First-principles data

1. L12 PdCu₃ (Pm3̄m, No. 221): HSE12s calculated band gap 0.00 eV; vs lab value: PdCu3 (Fm-3m): band gap 0 eV (a metal, no gap)
2. C₁₂H₁₂N₂Te₂ (P1̄, No. 2), 2 GPa: RS-DDH calculated band gap 2.70 eV
3. Ti₂Si₅C₇ (R3m, No. 160), under biaxial strain of -1.5% in the (0001) plane: HSE06 calculated band gap 1.58 eV
4. Zr2RuSi3 (P63/mmc): HISS calculated band gap 0.00 eV
5. Ca₃SeO₆ (R3̄, No. 148): HSE06 calculated band gap 5.07 eV
6. Y₂Pt₂In (P4/mbm, No. 127), under biaxial strain of -1.5% in the (001) plane: HSE06 calculated band gap 0.00 eV
7. β-tetrathiafulvalene (C₆H₄S₄), 1.5 GPa: GW (G0W0 from r²SCAN) calculated band gap 3.26 eV
8. MnCo₃Al₂Ga₂ (P4/mmm, No. 123), P4/mmm ordering, 25% unlike pairs: PBEsol calculated band gap 0.00 eV
9. Ba₄Hf₃SnO₁₂ (P4/mmm, No. 123): HSE06 calculated band gap 4.38 eV
10. TaMn₂Ga (P4/mmm, No. 123): PBEsol+SOC calculated band gap 0.00 eV
11. Al₂PAs (R3̄m, No. 166), lattice fixed to that of Ga₂PAs: r2SCAN calculated band gap 0.47 eV
12. RbUF₆ (R3̄, No. 148): HSE06 calculated band gap 4.38 eV
13. SrCaP₄ (C2, No. 5), 3 GPa: HSE12 calculated band gap 0.00 eV
14. Hf₃Pt₂NiAl₃ (P6̄2m, No. 189): HSEsol calculated band gap 0.00 eV
15. YScNb₃C₄ (Cm, No. 8), under biaxial strain of -1.2% in the (001) plane: HSE06 calculated band gap 0.00 eV
16. Y2IrPd3 (R-3m): HISS calculated band gap 0.00 eV
17. CuIn₂Bi (R3m, No. 160), 6 GPa: AM05 calculated band gap 0.00 eV
18. silver iron sulfide (AgFeS₂) (I4̄, No. 82): GW (G0W0 from HSE06) calculated band gap 2.30 eV; vs lab value: AgFeS2 (I-42d): band gap 0.88 eV (nanostructure, optical measurements on nanowire ensembles)
19. Cs₂MgBr₂Cl₂ (I4/mmm, No. 139): DD-RSH-CAM calculated band gap 7.34 eV
20. XeF4 (I4/m), at 8 GPa: GW (G0W0 from PBEsol) calculated band gap 6.25 eV
21. SrCaPb (Pnma, No. 62), +2.4% shear deformation between [010] and [001]: HSE06 calculated band gap 0.66 eV
22. NbCr₅Mo₆ (Immm, No. 71): PBEsol calculated band gap 0.00 eV
23. TaHf₇N₄ (P3m1, No. 156), lattice fixed to that of TaNb₇N₄: r²SCAN+SOC calculated band gap 0.00 eV
24. AgYF₄ (P4/mmm, No. 123), lattice fixed to that of AgSbF₄: LDA calculated band gap 2.38 eV
25. In₂Ga₂AlSb₅ (C222₁, No. 20), under biaxial strain of +0.5% in the (001) plane: r2SCAN calculated band gap 0.38 eV
26. C14H14F2N2OZn (P-1): DD-RSH-CAM calculated band gap 4.35 eV
27. Rb₂KAu₃Bi₂ (R3̄m, No. 166), +1.5% shear deformation between [0001] and [112̄0]: r2SCAN calculated band gap 1.21 eV
28. CdMg2ZnS4 (P3m1), P3m1 order with 10% unlike pairs: BLYP calculated band gap 1.67 eV
29. Pd₁₂AuSn₃ (P4/mmm, No. 123), uniaxial strain ε = -1% along [001]: SOGGA calculated band gap 0.00 eV
30. BaCa₅O₆ (C2/m, No. 12), +3% biaxial strain in (001), no Poisson relaxation: PBEsol calculated band gap 3.17 eV
31. Nb₄GaC₂P (P6̄m2, No. 187), 1.5 GPa: LDA+SOC calculated band gap 0.00 eV
32. BaIn₆Sn₂ (P4/mmm, No. 123): HSE06 calculated band gap 0.00 eV